compound & symmetry & system & method & remark & result & experimental value \\
\hline
rhombohedral Nb₄Te₃ & #166 & keeping the Bi₄Te₃ lattice & DFT-PBE & - & density of states within about 0.2 eV of the Fermi level 0.852 states/eV per atom & - \\
HfZrGe2O8 & I-4 & +1.5% biaxial strain in the (100) plane & DFT-PBEsol & doubtful & mean electron mass 0.79 m_e & - \\
monoclinic Mg₂CdO₃ & #12 & (100) biaxial strain, ε = -0.75% & DFT (LDA) & - & energy relative to the unstrained cell 1.246 meV/atom; mean in-plane stress, positive in tension -2.586 GPa & - \\
rock-salt RbCl & #225 & under 4.5 GPa pressure & DFT-PBE & - & volume 31.1 Å³/atom & RbCl (Fm-3m) at ambient pressure: volume 35.63 Å³/atom (diffraction) \\
trigonal MgCd₂S₂Se & #156 & - & optB88-vdW & doubtful: it includes the strain energy of another functional's geometry & energy of formation -0.99 eV/atom & - \\
ZnGa6SiN8 & P-42m & - & PBE+D2 & doubtful: it includes the strain energy of another functional's geometry & energy of formation -0.63 eV/atom & - \\
zinc-blende BeSe & #216 & - & DFT (LDA) & - & volume 16.4 Å³/atom & - \\
lonsdaleite Ge & - & (0001) biaxial strain, ε = +1.2% & SevenNet-l3i5 (machine-learned potential) & - & lowest optical phonon at the zone centre (negative if imaginary) 66.49 cm⁻¹ & - \\
tetragonal ZnSn₃O₄ & #107 & uniaxial strain ε = -1% along [001] & PBE+D3(BJ) & - & hole mass (harmonic mean over directions) 1.207 m_e; energy relative to the unstrained cell 0.303 meV/atom; uniaxial stress, positive in tension -0.356 GPa & - \\
orthorhombic Fe₂PtPd & #47 & - & DFT-PBEsol & - & lattice constant a 2.677 Å; lattice constant b 3.709 Å; lattice constant c 5.364 Å; density 12.88 g/cm³; mean distance to the nearest neighbour 2.649 Å & - \\
VSClBr & Imm2 & - & PBE+D3(BJ) & - & net moment 0.25 μB/atom & - \\
rhombohedral Sr₂N & #166 & uniaxial strain ε = +1% along [0001] & DFT-PBE & - & volume 30.8 Å³/atom & - \\